Compound & Symmetry & System & Theory & Remark & Result & measured \\
\hline
ordered Si0.5Ge0.5 & P3m1 & +2% uniaxial strain along [0001], other dimensions held & GFN1-xTB (tight binding) & without LO-TO splitting & ω_max(Γ) 420 cm-1 & Si0.5Ge0.5 (diamond-type random alloy, Fd-3m): highest zone-centre phonon 490 cm⁻¹ (film, 300 K, Raman scattering) \\
RbAu5 & P6/mmm & - & PBE & - & atomic volume 23 Å³ per atom & volume 21.30 Å³/atom (diffraction) \\
C3Sn3N8 & P-6 & at 10 GPa & HSE06@PBE & - & theoretical bandgap 1.4 eV & - \\
6H-ZnSe & P63mc & started as P63mc & AM05 & doubtful: it includes the strain energy of another functional's geometry & relative energy vs. the wurtzite polymorph -1.91 meV/atom & - \\
Au3Cu3Sn2 & Amm2 & - & PBE & - & density of electronic states g(E) within roughly 0.2 eV on either side of the Fermi level 0.258 states/eV per atom & - \\
ordered CdSe0.5Te0.5 & - & nanosheet & RPBE & - & ionization energy 4.7 eV & - \\
Sc5Al2N7 & R-3m & -1% uniaxial strain along [0001] & PBE & - & total energy per atom referenced to zero strain 1.489 meV/atom; uniaxial normal stress (compression negative) -4.281 GPa & - \\
ordered Ru2Si0.25Ge0.75 & P-6m2 & on the lattice of Co8SiGe3 & PBE & - & theoretical bandgap 0.0 eV & - \\
thortveitite-type Mg2As2O7 & C2/m & +0.8% uniaxial strain along [100] & PBEsol & - & lattice constant a 6.526 Å; b lattice parameter 8.591 Å; lattice constant c 4.794 Å; mass per unit volume 3.932 g/cc; nearest-neighbor distance averaged over all atoms 1.766 Å; shortest Mg–neighbor distance in the first coordination shell 2.050 Å & Mg2As2O7 (C2/m): a = 6.567, b = 8.524, c = 4.739 Å (X-ray diffraction, on the paper's own axes); unstrained Mg2As2O7 (thortveitite type, C2/m): density 3.982 g/cm³ (directly measured density) \\
In3GaSbP3 & R3m & -0.5% biaxial strain in the (0001) plane & PET-OMAD-S (machine-learned potential) & - & total energy per atom referenced to zero strain 0.471 meV/atom; mean in-plane normal stress in the tension-positive convention -0.578 GPa & - \\
AlBN2 & R3m & -2% biaxial strain in the (0001) plane & GW (G0W0 from PBE) & - & theoretical bandgap 4.4 eV & - \\
rock-salt SrO & Fm-3m & - & RPBE & - & theoretical smallest direct gap 3.537 eV & smallest direct gap 5.79 eV (NaCl type, single crystal, 2 K, direct gap at X point) \\
NbW3S7Se & P3m1 & - & GFN1-xTB (tight binding) & - & density of electronic states g(E) within roughly 0.4 eV on either side of the Fermi level 0.248 states/eV per atom; polycrystalline shear modulus in the Voigt-Reuss-Hill approximation 27.55 GPa; isotropic Young's modulus in the Voigt–Reuss–Hill (VRH) scheme 71.57 GPa; elastic stiffness constant C11 178.0 GPa; elastic stiffness constant C12 37.72 GPa; elastic stiffness constant C13 13.78 GPa & - \\
Zn4SSe2Te & P3m1 & - & PBEsol & - & bulk modulus B_0 62 GPa & - \\
Na3Ba3BiP2 & P-6 & +5.4% shear strain between [0001] and [11-20] & PBEsol & - & electron effective mass m* 0.20 m₀ & - \\
YSc2InN4 & R3m & +1.5% biaxial strain in the (0001) plane, other dimensions held & PBE & - & electron effective mass m* 0.44 m₀ & - \\
Lu2Bi2AsCl & P3m1 & on the lattice of Y2Bi2AsCl & r2SCAN+D3(BJ) & - & density of electronic states g(E) within roughly 0.4 eV on either side of the Fermi level 0.604 states/eV per atom & - \\
TiBiFe2O6 & R3 & +3% biaxial strain in the (0001) plane, other dimensions held & PBEsol & - & magnetization M 0.0 μB per atom & - \\
ordered W0.875Mo0.125 & P-4m2 & -2% uniaxial strain along [110] & GFN1-xTB (tight binding) & - & total energy per atom referenced to zero strain 3.279 meV/atom; uniaxial normal stress (compression negative) -2.756 GPa & - \\
Sc2Se2Te & - & nanosheet, +3.6% biaxial strain in its plane & PBE+SOC & without LO-TO splitting & ω_max(Γ) 239 cm-1 & - \\
CaF2-type NiSi2 & - & - & LAK & without LO-TO splitting & ω_max(Γ) 340 cm-1 & - \\
ScGaAl2N4 & P3m1 & +1.5% biaxial strain in the (0001) plane & PBE0 & - & theoretical bandgap 5.1 eV & - \\
Mo2CoNi & P4/mmm & - & PET-OMat-S (machine-learned potential) & - & atomic volume 13 Å³ per atom & - \\
Pb6S3Se2Te & P2/m & -1% uniaxial strain along [100] & PBEsol & - & total energy per atom referenced to zero strain 0.504 meV/atom; uniaxial normal stress (compression negative) -0.556 GPa & - \\